Computed values

Within DFT-PBEsol, Heusler YCu2In in Fm-3m is found to have a bulk modulus K of 98 GPa.

Within PET-OMAD-S (machine-learned potential), RbBi2 in Fd-3m is found to have a bulk modulus K of 30 GPa.

zinc germanium nitride in R3̄m was studied in DFT-PBEsol, where its bulk modulus K equals 216 GPa.

In experiments on C (P63/mmc), the bulk modulus is 33 GPa (graphite, 298 K). Within rev-vdW-DF2, graphite (carbon) in P6₃/mmc is found to have a bulk modulus K of 160 GPa.

B2 LuAu in Pm-3m was studied in PET-MAD-S 1.6 (machine-learned potential), where its bulk modulus K equals 95 GPa.

Experimentally, CaO (Fm-3m) has a bulk modulus of 117 GPa (rock salt, 298 K, adiabatic, pulse ultrasonics). rock-salt CaO in Fm-3m was studied in DFT-PBEsol, where its bulk modulus K equals 116 GPa.

In experiments on ScH2 (Fm-3m), the bulk modulus is 114 GPa. fluorite-type scandium dihydride in Fm3̄m was studied in DFT (LDA), where its bulk modulus K equals 109 GPa.

Within DFT-PBEsol, TaZr2TiN4 in P4/mmm is found to have a bulk modulus K of 296 GPa.

ZnMgSSe in P3m1 was studied in DFT-PBEsol, where its bulk modulus K equals 60 GPa.

Measurements on Li (Im-3m) find a bulk modulus of 11.5 GPa (compressibility). Within vdW-DF2, face-centered cubic lithium metal is found to have a bulk modulus K of 15 GPa.

CuAu-ordered AlGaN₂ was studied in DFT-PBEsol, where its bulk modulus K equals 195 GPa.

Within DFT-PBEsol, thallium bismuth telluride in R3̄m is found to have a bulk modulus K of 35 GPa.

Si₄GeC₃ in P4̄3m was studied in DFT-PBEsol, where its bulk modulus K equals 162 GPa.

As measured, ZnO (Fm-3m) at ambient pressure has a bulk modulus of 191 GPa (powder, 300 K, X-ray P-V-T Birch-Murnaghan fit). Within DFT-PBEsol, rock-salt ZnO in Fm-3m (at 6 GPa) is found to have a bulk modulus K of 215 GPa.

CuAu-ordered Ga₂PAs was studied in DFT-PBEsol, where its bulk modulus K equals 78 GPa.

PbHg₃F₈ in Pm3̄m was studied in DFT-PBEsol, where its bulk modulus K equals 96 GPa.